Simulation summary

Be2C in Fm-3m, +1.6% uniaxial strain along [111], other dimensions held by DFT-PBEsol -> energy relative to the unstrained structure 2.055 meV atom⁻¹, uniaxial stress (+ tensile, − compressive) 7.306 GPa
rhombohedral Al4C3, ε_[0001] = +0.75%, uniaxial by DFT (LDA) -> V/N 11.3 Å3/atom; vs lab value: unstrained Al4C3 (R-3m): volume = 11.42 Å³/atom (diffraction)
wurtzite InSb in P63mc, started as Cmc21 by DFT-PBE -> formation energy from the elements -0.12 eV/atom; vs lab value: InSb (cubic, F-43m): formation enthalpy = -30.5 kJ/mol (298 K)
rhombohedral NbKO3 by DFT-PBE -> V/N 13.5 Å3/atom; vs lab value: NbKO3 (P4mm): volume = 12.98 Å³/atom (diffraction)
Al2CaS4 in I-4 by PET-OMat-S (machine-learned potential) (remark: doubtful: it relaxed to a cell whose proportions differ from the given one's by over 8%) -> elastic stiffness constant C44 19.90 GPa, νH 0.290, isotropic aggregate VP 4.421 km s⁻¹, transverse wave speed cT in a polycrystalline solid 2.404 km s⁻¹, Debye characteristic temperature from elastic data 276.8 K
ZnBeS2 in P3m1, -3% isotropic strain within the (0001) plane by DFT-PBEsol -> bulk modulus K 101 GPa
hexagonal diamond Si by EDIP (force field) -> V/N 20.0 Å3/atom; vs lab value: Si (Fd-3m): volume = 20.02 Å³/atom (diffraction)
ScInN2 in R-3m, +3.6% shear strain between [0001] and [1-100] by DFT-PBEsol -> bulk modulus K 195 GPa
Ir2CuAl in P4/mmm by DFT-PBEsol -> bulk modulus K 259 GPa
sellaite (MgF2), ε_[001] = +2%, uniaxial by DFT-PBE -> directional harmonic mean hole mass ⟨1/mh*⟩⁻¹ 2.994 m₀
Sc4Sb3P in Pm-3m by DFT-PBEsol -> V/N 22.9 Å3/atom
AlB2-type ZrB2 by DFT-PBEsol -> resistivity ρ at 300 K 4.8 μΩ cm; vs lab value: resistivity = 10 μΩ cm (AlB2-type hexagonal, ceramic, 300 K, four-probe ac resistivity)
SiSn in P-6m2 by PET-OMAD-S (machine-learned potential) -> bulk modulus K 57 GPa
HfSiC2 in P-4m2, +0.75% biaxial strain in the (001) plane by DFT-PBEsol -> V/N 13.0 Å3/atom
brucite (MgH2O2), ε_[11-20] = -0.5%, uniaxial by PET-OMat-S+D3(BJ) (machine-learned potential) -> V/N 7.9 Å3/atom; vs lab value: unstrained MgH2O2 (P-3m1): volume = 8.15 Å³/atom (diffraction)
GaInB2N4 in I-4 by PET-OMAD-S (machine-learned potential) -> bulk modulus K 244 GPa
Li4SeS in R-3m, superlattice, 1/1 stacking by DFT-PBE -> effective mass of electrons 0.39 m₀
Al2PAs in R3m by DFT (LDA) -> formation energy from the elements -0.53 eV/atom
D022 Al3Nb by PET-OMAD-S (machine-learned potential) -> V/N 15.7 Å3/atom
LiF, at 4.5 gigapascals by DFT-r2SCAN -> V/N 7.5 Å3/atom; vs lab value: LiF (Fm-3m) at ambient pressure: volume = 8.17 Å³/atom (diffraction)
GaInN2 in R3m by DFT-PBE -> theoretical minimum direct band gap 0.259 eV; vs lab value: In0.5Ga0.5N (alloy, wurtzite, P63mc): band gap = 1.75 eV (film, 295 K, optical absorption)
ZnSe by DFT-PBEsol -> bulk modulus K 65 GPa; vs lab value: bulk modulus = 61.8 GPa
Ag3Ti in P4/mmm by DFT-PBEsol -> lowest zone-centre optic mode frequency (negative when imaginary) 85.98 1/cm, basal-plane ρe-ph at 300 K 19.25 μΩ cm, phonon resistivity ρph parallel to c at T = 300 K 23.29 μΩ cm, e-ph coupling constant 0.504, electron mean free path at 300 K 6.172 nm
SnMg8Si3 in Pm-3m by PET-OMAD-S (machine-learned potential) -> bulk modulus K 50 GPa